Calculated properties

With vdW-DF-cx, we obtain for PtS2Cl2 [C2/m, No. 12] (uniaxial strain ∥ [010]: +2.4%, transverse dimensions constant) (remark: without LO-TO splitting) a highest optical phonon frequency at Γ of 431 cm^-1.
With r2SCAN, we obtain for Li2ZnGeTe4 [I-4, No. 82] (remark: without LO-TO splitting) a highest optical phonon frequency at Γ of 332 cm^-1.
With r2SCAN, we obtain for Cs3Au3P2 [R-3m, No. 166] (uniaxial strain ε = +2.25% along [11-20]) (remark: without LO-TO splitting) a highest optical phonon frequency at Γ of 306 cm^-1.
Calculations on Cr3PtN [Pm-3m, No. 221] with r2SCAN (remark: not the ground state; doubtful; without LO-TO splitting) yield a highest optical phonon frequency at Γ of 661 cm^-1.
With PET-MAD-S 1.6 (machine-learned potential), we obtain for Ru3InSi2 [P4/mmm] (remark: without LO-TO splitting) a highest optical phonon frequency at Γ of 384 cm^-1.
With MACE-MPA-0 (machine-learned potential), we obtain for Fe3Cu [I4/mmm] (remark: without LO-TO splitting) a highest optical phonon frequency at Γ of 204 cm^-1.
With r2SCAN, we obtain for ScVO4 [P2/c, No. 13] (remark: without LO-TO splitting) a highest optical phonon frequency at Γ of 864 cm^-1. In the lab, ScVO4 (I41/a) shows a highest zone-centre phonon of 826.1 cm⁻¹ (powder, Raman).
Calculations on Pt5Zn3 [R-3m, No. 166] with PET-MAD-S 1.6 (machine-learned potential) (remark: without LO-TO splitting) yield a highest optical phonon frequency at Γ of 216 cm^-1.
Calculations on Ag2In2Se3S [Pm] (+1% uniaxial strain along [010]) with r2SCAN (remark: without LO-TO splitting) yield a highest optical phonon frequency at Γ of 341 cm^-1.
With PET-OMAD-S (machine-learned potential), we obtain for ordered CdIn0.5Ga1.5O4 [R-3m, No. 166] (remark: without LO-TO splitting) a highest optical phonon frequency at Γ of 650 cm^-1.
Calculations on CsK2ScP2O8 [P-3m1, No. 164] with PBEsol (remark: without LO-TO splitting) yield a highest optical phonon frequency at Γ of 1140 cm^-1.
With PBEsol, we obtain for ZnN6 [C2, No. 5] (uniaxial strain ε = +1% along [100]) (remark: without LO-TO splitting) a highest optical phonon frequency at Γ of 2219 cm^-1.
Calculations on Al3PAsSb [Cm, No. 8] with PBEsol (remark: without LO-TO splitting) yield a highest optical phonon frequency at Γ of 413 cm^-1.
Calculations on AgPbBr3 [Pm, No. 6] (+1.2% (001) biaxial strain) with r2SCAN (remark: without LO-TO splitting) yield a highest optical phonon frequency at Γ of 151 cm^-1.
With r2SCAN, we obtain for SrAlN [P4/nmm, No. 129] (remark: without LO-TO splitting) a highest optical phonon frequency at Γ of 801 cm^-1.
With r2SCAN, we obtain for HfTaGaC [P-3m1, No. 164] (+1% (11-20) biaxial strain) (remark: without LO-TO splitting) a highest optical phonon frequency at Γ of 643 cm^-1.